DFT results

| compound | symmetry | functional | volume [Å³ per atom] | lab value |
|---|---|---|---|---|
| AgBeGaTe3 | Cm | r²SCAN+rVV10 | 27.3 | - |
| Y4N2Te3 | C2/m, #12 | DFT-r2SCAN | 25.4 | - |
| InMgLiF6 | P321, #150 | DFT-r2SCAN | 11.5 | - |
| VTi3O4 | Pm-3n, #223 | DFT-r2SCAN | 10.8 | - |
| BiTe | R-3m, #166 | DFT-r2SCAN | 36.0 | BiTe (P-3m1): volume = 33.89 Å³/atom (diffraction) |
| Mg26AlSbSe26 | F-43m | HSEsol | 26.1 | - |
| Cd2Ca6As2S5 | Cmmm, #65 | DFT-r2SCAN | 24.5 | - |
| LaY10AcN12 | P4mm | DFT-r2SCAN | 15.6 | - |
| β-Ge3N4 | - | DFT-r2SCAN | 12.3 | - |
| Sn4Ga2In2Ba5Br2 | R-3m, #166 | r²SCAN+rVV10 | 33.7 | - |
| InSCl | R3m, #160 | r²SCAN+rVV10 | 24.6 | - |
| AlGeTe | R-3m, #166 | vdW-DF3-opt2 | 28.4 | - |